Cl3 Zr1 [P63/mcm] / DFT (LDA) / m_spin(Zr) 0.00 μB
L12 Zr3Al / DFT-PBEsol / m_spin(Zr) 0.00 μB
Co1 Zr2 [I4/mcm] / B3LYP / m_spin(Zr) 0.00 μB / m_spin(Co) 1.45 μB
C15 ZrFe2 [Fd-3m] / vdW-DF3-opt2 / m_spin(Zr) 0.34 μB / m_spin(Fe) 1.79 μB; vs expt.: ordered moment 0.32 μB (for Zr, opposite to the moments of iron, at 4.2 K, by polarised neutron diffraction, on a single crystal), ordered moment 2.11 μB (for Fe, leaving out a diffuse negative magnetisation, at 4.2 K, by polarised neutron diffraction, on a single crystal)
C15 ZrZn2 / DFT-HSE06 / m_spin(Zr) 0.72 μB